Simulation summary

Crystal	Symmetry	Case	observed	Theory	Remark	Result
tetragonal Ga5CoY	P4/mmm	-	-	PBE	-	E_form -0.47 eV atom⁻¹
trigonal WNb2CN2	P3m1	-	-	RPBE	-	near-Fermi-level density of states (DOS, window half-width ≈ 0.2 eV) 0.188 states/eV per atom
hexagonal Sn6Mn6Zr	P6/mmm	-	-	optB88-vdW	-	net magnetic moment μ 0.97 μ_B/atom
Cd2SSe	R3m	R3m order with 50% unlike pairs	-	PBE	-	unit-cell parameter a 4.288 Å; unit-cell edge length c 84.16 Å; ρ_calc 4.995 g/cm^3; average nearest-neighbor distance 2.598 Å
PbWSe4	I41/a	-	-	HSE06@PBE	-	computed VBM–CBM gap 0.84 eV
trigonal B3ScAl2N6	P31m	-	-	PET-MAD-S 1.6 (machine-learned potential)	-	atomic volume 8.8 Å3/atom
cubic BaSeO4 (barium selenate)	F-43m	at 2.5 GPa	-	WC	-	computed smallest valence-to-conduction band gap at the same k-point 3.400 eV
cubic CuSe (copper(II) selenide)	Fm-3m	-	-	revPBE	-	near-Fermi-level density of states (DOS, window half-width ≈ 0.2 eV) 0.501 states/eV per atom; mean carrier speed at the Fermi energy 8.417 10⁵ m/s
orthorhombic Ir2Ba2N3F3	Fmm2	-	-	LDA	-	near-Fermi-level density of states (DOS, window half-width ≈ 0.2 eV) 0.386 states/eV per atom
alpha-silicon nitride	P31c	-1.2% uniaxial strain along [0001]	unstrained Si3N4 (P31c): optical gap = 5.6 eV (powder, diffuse reflectance edge)	PBEsol	-	computed smallest valence-to-conduction band gap at the same k-point 4.424 eV
rhombohedral Al4C2Sn	R3m	-	-	PBE	-	E_form 0.08 eV atom⁻¹
rhombohedral Hf2Si3C5	R3m	-	-	LDA	doubtful: it includes the strain energy of another functional's geometry	E_form -0.03 eV atom⁻¹